Computed values

Compound & Space group & Method & Result & experiment \\
\hline
PdNi₃Rb₂F₁₂ & R-3m & HSE06 & theoretical least direct gap 1.87 eV & - \\
V₂CoSe₄ & C2/m & HSE06 & theoretical least direct gap 1.27 eV & - \\
CdKAs & P4/nmm & HSE06 & theoretical least direct gap 0.90 eV; theoretical band gap with spin-orbit coupling 0.81 eV & - \\
CuP₂O₆ (cupric metaphosphate) & C2/c & HSE06 & theoretical least direct gap 4.61 eV & - \\
GaIn₄AgSe₈ & P-42m & HSE06 & theoretical least direct gap 1.38 eV; theoretical band gap with spin-orbit coupling 1.29 eV & - \\
Li2Fe2NpO6 & C2/m & HSE06 & theoretical least direct gap 1.77 eV & - \\
C₁₈H₂₂CoN₄O₁₆ & P-1 & HSE06 & theoretical least direct gap 2.57 eV & - \\
GaBeKCl₄ & P2₁/m & HSE06 & theoretical least direct gap 5.48 eV; theoretical band gap with spin-orbit coupling 5.15 eV & - \\
VOs₃K₂O₁₂ & Cm & HSE06 & theoretical least direct gap 0.38 eV & - \\
NpCs₂F₆ & P-3m1 & HSE06 & theoretical least direct gap 4.16 eV & - \\
PtS₂ (platinum disulphide) & R-3m & r²SCAN+rVV10 & theoretical least direct gap 1.60 eV; theoretical band gap with spin-orbit coupling 1.52 eV & PtS2 (P-3m1): band gap = 0.95 eV \\
C₁₄H₈Cl₄N₂OS & P-1 & HSE06 & theoretical least direct gap 3.85 eV; theoretical band gap with spin-orbit coupling 3.80 eV & - \\
WTe₂ (tungsten(IV) telluride) & R3m & HSE06 & theoretical least direct gap 1.46 eV; theoretical band gap with spin-orbit coupling 0.96 eV; theoretical least direct gap with spin-orbit coupling 1.06 eV & WTe2 (1T' monolayer, Pmn21): band gap = 0.06 eV (monolayer, film, doped, ARPES) \\
PtIrO4 & P2/m & HSE06 & theoretical least direct gap 0.73 eV & - \\
AuSbOS & P2₁ & HSE06 & theoretical least direct gap 2.79 eV; theoretical band gap with spin-orbit coupling 2.63 eV; theoretical least direct gap with spin-orbit coupling 2.65 eV & - \\
MoZn₂MgN₄ & I-42m & HSE06 & theoretical least direct gap 2.91 eV; theoretical band gap with spin-orbit coupling 2.88 eV & - \\